According to PBEsol0, TiSnS<sub>4</sub> [P-3m1, No. 164] (+0.8% biaxial strain parallel to (0001)) has a theoretical band gap of 1.65 eV.
At the PET-OMat-S (machine-learned potential) level, Ti<sub>2</sub>AlCu [P4mm, No. 99] shows a shear modulus (Hill average) of 55.01 GPa, a Young's modulus (Hill average) of 142.4 GPa, an elastic constant C11 of 175.1 GPa, an elastic constant C12 of 62.35 GPa, an elastic constant C13 of 103.3 GPa and an elastic constant C33 of 151.0 GPa.
According to GGA-PBEsol, TlGaPAs [P3m1, No. 156] (uniaxially strained by +2% along [0001]) has a lattice constant a of 4.077 Å, a lattice constant c of 6.971 Å, a density of 6.288 g/cm³, a mean distance to the nearest neighbour of 2.504 Å, a shortest distance from P to its first shell of neighbours of 2.460 Å and a longest distance from P to its first shell of neighbours of 2.617 Å.
According to MS2, SnSi<sub>6</sub>C<sub>7</sub> [R3m, No. 160] has a theoretical band gap of 0.81 eV.
According to HSE, Al<sub>2</sub>AsSb [P-4m2, No. 115] (+1% biaxial strain parallel to (001)) has a theoretical band gap of 1.38 eV.
According to GGA-PBE, HfZrTi2O8 [Pm] (+1% biaxial strain in the (001) plane) has a lattice constant a of 4.794 Å, a lattice constant b of 3.161 Å, a lattice constant c of 9.402 Å, a density of 5.751 g/cm³, a mean distance to the nearest neighbour of 2.002 Å and a shortest distance from O to its first shell of neighbours of 1.923 Å.
Experimentally, unstrained Co (fcc, Fm-3m) has a density of 8.8 g/cm³ (298 K). At the GGA-PBEsol level, Co [Fm-3m, No. 225] (uniaxially strained by -1.5% along [110]) shows a density of 9.498 g/cm³, a mean distance to the nearest neighbour of 2.411 Å, a shortest distance from Co to its first shell of neighbours of 2.411 Å, a longest distance from Co to its first shell of neighbours of 2.450 Å and a mean transverse strain of 0.399 %.
According to GGA-PBEsol, cubic perovskite YAlO<sub>3</sub> [Pm-3m, No. 221] has a theoretical band gap of 2.81 eV.
At the PW91 level, Mn<sub>2</sub>PCl [P3m1, No. 156] (spin polarization neglected) (remark: doubtful: it includes the strain energy of another functional's geometry) shows an energy relative to the ferromagnetic start of 529.7 meV per Mn atom.
According to MACE-MPA-0 (machine-learned potential), CoAgGe<sub>2</sub> [Pmn2<sub>1</sub>, No. 31] has a volume of 16.8 Å³/atom.
At the r²SCAN level, monoclinic CoSb<sub>2</sub> [P2<sub>1</sub>/c, No. 14] (remark: doubtful: it includes the strain energy of another functional's geometry) shows an energy relative to the Pnnm structure of -7.71 meV/atom.
At the GGA-PBEsol level, ZrHfO<sub>4</sub> [Pmc2<sub>1</sub>, No. 26] shows an energy of formation of -3.40 eV/atom.
As measured, unstrained ZnS (F-43m) has a highest zone-centre phonon of 277 cm⁻¹ (Raman scattering at room temperature). At the BLYP level, sphalerite (ZnS) (+1.5% biaxial strain parallel to (001)) (remark: without LO-TO splitting) shows a top optical phonon of 234 cm-1.
According to GFN1-xTB (tight binding), CoPtNi<sub>2</sub>Si<sub>4</sub> [Pm, No. 6] (remark: doubtful: it relaxed to a cell whose proportions differ from the given one's by over 8%) has a bulk modulus of 124 GPa.
At the GGA-PBEsol level, Si<sub>6</sub>CGe<sub>5</sub> [P3m1, No. 156] (-1.5% biaxial strain parallel to (0001)) shows a volume of 19.1 Å³/atom.
Measurements on unstrained MoTe2 (P63/mmc) find a smallest direct gap of 1.03 eV (room-temperature photoluminescence). At the GLLB-SC level, 2H-MoTe2 [P63/mmc] (-1.5% biaxial strain in the (0001) plane) shows a theoretical smallest direct gap of 1.480 eV.